{"compound": "cubic praseodymium nitride PrN", "space_group": "Fm-3m", "system": "-0.5% biaxial strain in the (001) plane", "method": "PBEsol", "atomic volume [A^3/atom]": 15.3, "lab value": "unstrained PrN (Fm-3m): volume = 17.12 Å³/atom (diffraction)"}
{"compound": "BiMnO3", "space_group": "R3m", "system": "-2% biaxial strain in the (11-20) plane", "method": "PET-OMat-S (machine-learned potential)", "atomic volume [A^3/atom]": 13.0}
{"compound": "GeSi9", "space_group": "Cm", "system": "+2% uniaxial strain along [010]", "method": "Tersoff (force field)", "atomic volume [A^3/atom]": 20.5}
{"compound": "orthorhombic tridymite (O2Si)", "space_group": "C2221", "system": "+0.75% uniaxial strain along [100]", "method": "PBE", "atomic volume [A^3/atom]": 15.8, "lab value": "unstrained O2Si (C2221): volume = 15.08 Å³/atom (diffraction)"}
{"compound": "trigonal GeO8Si2Zr", "space_group": "P3", "method": "PBE", "atomic volume [A^3/atom]": 19.3}
{"compound": "pyrite-type RuS2", "space_group": "Pa-3", "system": "-1.5% biaxial strain in the (001) plane", "method": "PBEsol", "atomic volume [A^3/atom]": 14.1, "lab value": "unstrained RuS2 (Pa-3): volume = 14.72 Å³/atom (diffraction)"}
{"compound": "TaNbCN", "space_group": "Pmm2", "method": "PBE", "atomic volume [A^3/atom]": 11.2}
{"compound": "beta-GaTe", "method": "PBE+D3(BJ)", "atomic volume [A^3/atom]": 29.9, "lab value": "GaTe (C2/m): volume = 29.94 Å³/atom (diffraction)"}
{"compound": "orthorhombic ordered Sn0.5Ge0.5", "space_group": "Imm2", "method": "GFN1-xTB (tight binding)", "atomic volume [A^3/atom]": 28.5}
{"compound": "trigonal AsAu3ClCs", "space_group": "P3m1", "method": "PBE", "atomic volume [A^3/atom]": 33.3}
{"compound": "GaAlNP", "space_group": "P3m1", "system": "-2% biaxial strain in the (10-10) plane", "method": "r2SCAN+rVV10", "atomic volume [A^3/atom]": 15.0}
{"compound": "orthorhombic Cd3HgSTe3", "space_group": "Ima2", "method": "Stillinger-Weber (force field)", "atomic volume [A^3/atom]": 31.5}
{"compound": "wolframite NiO4W", "system": "spins ferromagnetic", "method": "PBEsol", "atomic volume [A^3/atom]": 10.4, "lab value": "NiO4W (P2/c): volume = 10.65 Å³/atom (diffraction)"}
{"compound": "orthorhombic AsIn3Sb2", "space_group": "Imm2", "system": "at 1 GPa", "method": "PET-OMat-S (machine-learned potential)", "atomic volume [A^3/atom]": 33.3}
{"compound": "monoclinic hafnium tungsten titanium silicide HfWTi2Si4", "space_group": "Pm", "system": "+1% biaxial strain in the (010) plane", "method": "r2SCAN", "atomic volume [A^3/atom]": 15.2}
{"compound": "scheelite-type AgTcO4", "space_group": "I41/a", "system": "+3% uniaxial strain along [001]", "method": "r2SCAN+SOC", "atomic volume [A^3/atom]": 13.6, "lab value": "unstrained AgTcO4 (I41/a): volume = 13.84 Å³/atom (100 K, diffraction)"}